Computed values

At the PET-MAD-S 1.6 (machine-learned potential) level, a Cu_Ir center in D019 WIr3 (1 in every 18 substituted) shows a ΔE_sub of 1.03 eV.
According to DFT (r2SCAN), a (100)-oriented surface of tetragonal CaMgPt2Al (I-4m2) (film thickness 8.2 Å) has a mean nearest-neighbour distance of 2.601 angstrom, an extent of the slab's atomic coordinates along the surface normal of 6.576 angstrom and a minimum interatomic distance of 2.442 angstrom.
According to HISS, a (001)-oriented surface of monoclinic Mg6Pt5Ag (P2/m) (film thickness 13.7 Å) (remark: doubtful: it includes the strain energy of another functional's geometry) has a γ_surf of 1.31 J m-2.
According to DFT (PBEsol), neutral interstitial vanadium in monoclinic TiVSn2S8 (C2/m) (relative to the pure elements, supercell of 24 atoms) has a ΔEf of -1.12 eV.
At the DFT (PBEsol) level, hexagonal PbSe (P6_3/mmc) shows a cell volume per atom of 28.5 A^3/atom. In experiments on PbSe (Fm-3m), the volume is 28.71 Å³/atom (diffraction).
At the rMS-RPBEl level, a (010)-oriented surface of monoclinic HfTa2MoC4 (C2/m) (film thickness 6.3 Å) shows a calculated E_gap of 0.00 eV.
According to DFT (LDA), a (11-20)-oriented surface of 2H-Au (film thickness 7.2 Å) (remark: doubtful: the k-mesh, or the interpolation on it, may be too coarse) has a work function of 5.36 eV. In the lab, Au (Fm-3m) shows a work function of 5.1 eV (photoelectric).
At the hybrid DFT (HSE06) level, tetragonal CuInSnSe4 (I-4) shows a cell volume per atom of 26.9 A^3/atom.